Benchmark for ErAu (Cmcm)

### Volume
| source | value | notes |
|---|---|---|
| DFT (PBEsol) | 23.28 Å³/atom | calculated |
| r2SCAN meta-GGA | 22.83 Å³/atom | calculated |
| PET-OMat-S (machine-learned potential) | 23.31 Å³/atom | calculated |
| lab | 22.59 Å³/atom | diffraction |